Compound  Space group  Case  Functional  Calculated band gap [eV]  experiment
PtZn3Se3Te  P4/mmm  -  RPBE  0.00  -
antimony trisulfide  R3̄m, #166  -1% biaxial strain in the (0001) plane  rVV10  0.31  unstrained Sb2S3 (stibnite, Pnma): band gap 1.72 eV
ordered MoS₁.₅Te₀.₅  P3m1, #156  -1.5% uniaxial strain along [0001]  GW (G0W0 from PBE)  0.68  -
ScAl2P3  P-6m2  -  DFT (PBE)  0.00  -
GaIn₂P₃  Imm2, #44  +6.75% shear strain between [010] and [001]  PBE0@PBE  1.96  -
hexagonal GeSb4Te7  P-3m1  -1.5% biaxial strain in the (0001) plane  rev-vdW-DF2  0.15  GeSb4Te7 (amorphous): optical gap 0.5 eV (film, optical transmission)
cubic strontium titanate  Pm3̄m, #221  +1% biaxial strain in the (001) plane  GW (G0W0 from PBE)  3.12  unstrained SrTiO3 (Pm-3m): band gap 3.2 eV (powder, photoelectrochemical photocurrent spectrum)
ordered Hf₀.₅Ti₀.₅O₂  P2₁/c, #14  +4.5% shear strain between [001] and [010]  GLLB-SC  4.18  Hf0.5Ti0.5O2 (orthorhombic, Pbcn): optical gap 3.42 eV (nanostructure, nanocrystalline sputtered film, allowed indirect transition, optical transmission)
Pb2ZnSe3  P-3m1  on the lattice of Pb2CdSe3  DFT (LDA)  0.00  -
ordered Ge₀.₂Si₀.₈C  Cm, #8  +1.5% biaxial strain in the (100) plane  DFT (r2SCAN)  0.00  -
ordered Sn₀.₂₅Si₀.₇₅O₂  P1, #1  -  PBE0@PBE  6.38  -
Hf3Nb2Mo3N8  Pm  +3% uniaxial strain along [100], other dimensions held  DFT (r2SCAN)  0.00  -
HgKNaTe₂  P4̄m2, #115  on the lattice of NaAgHgTe2  WC  0.28  -
GaAlAs2  P-4m2  on the lattice of GaAlP2  DFT (PBEsol)  1.06  -
molybdenum disulfide  -  two-dimensional structure, on the lattice of MoSe2  hybrid DFT (HSE06)  1.43  -
NaNbS2  P63/mmc  -  HSE06@PBE  1.01  -